1. Si2N2O in Cmc21, (010) surface, 5.5 Å film: PBE0@PBE calculated band gap 4.81 eV
2. ordered Al₀.₂₅Ga₀.₇₅Sb in P4̄3m, No. 215, Sn_Ga defect, 1 out of 12: r2SCAN (remark: doubtful) energy of substitution 1.20 eV
3. LaNiSi in I4₁md, No. 109, Zn_Ni defect, (001) biaxial strain ε_∥ = -1.5% (ordered-cell indexing), 1 of 10 sublattice sites: PBEsol DOS near E_F (about ±0.4 eV) 0.791 states/eV per atom
4. ordered Sn₀.₂₅Ge₀.₇₅O₂ in C222, No. 21: revPBE+D3(BJ) average volume per atom 11.6 Å³ per atom
5. YSc₂InN₄ in I4̄m2, No. 119, Zn_In defect, doped at 1 in 5, biaxially strained by -0.75% in the (001) plane: PBEsol (remark: doubtful) total magnetization of the cell 0.407 Bohr magnetons, maximum local spin moment 0.043 Bohr magnetons
6. InAlSe₃ in R3c, No. 161, (112̄0) facet, 13.3 Å slab: HSE06@PBE ionization potential 6.46 eV
7. AlGaB4N6 in Pm, neutral N vacancy (site 3 of 6), 24-atom cell: LDA total magnetization of the cell 0.958 Bohr magnetons, maximum local spin moment 0.107 Bohr magnetons
8. HfNbAlC in P3̄m1, No. 164, P_C defect (next to 6 Nb), 1 out of 8: PBE a 3.236 angstrom, lattice constant c 14.16 angstrom, average distance from the dopant site to its 6 nearest neighbors 2.351 angstrom, volumetric strain based on volume per atom 2.480 %
9. In₅PAs₃Sb in R3m, No. 160, (112̄0) facet, 4.3 Å slab: PBEsol mean NN distance 2.584 angstrom, slab thickness between the outermost nuclei 3.234 angstrom, shortest nearest-neighbor distance 2.485 angstrom
10. C in Fmmm, No. 69, ultrathin sheet, 1-layer: r2SCAN+rVV10 electron work function 4.26 eV [observed: C (P63/mmc): work function 4.8 eV (film, 7 layers, Kelvin probe force microscopy in ultra-high vacuum)]
11. beta-Sn₃N₄, (0001) facet, 3.5 Å slab: PBE ionization potential 6.06 eV [observed: Sn3N4 (Fd-3m): ionisation energy 5.9 eV (film)]
12. Hf3TiC2N2 in P4mm, neutral N vacancy (next to 2 Hf and 4 Ti), 32-atom cell, from the pure elements: r2SCAN+SOC (remark: doubtful: it includes the strain energy of another functional's geometry) energy of formation 3.10 eV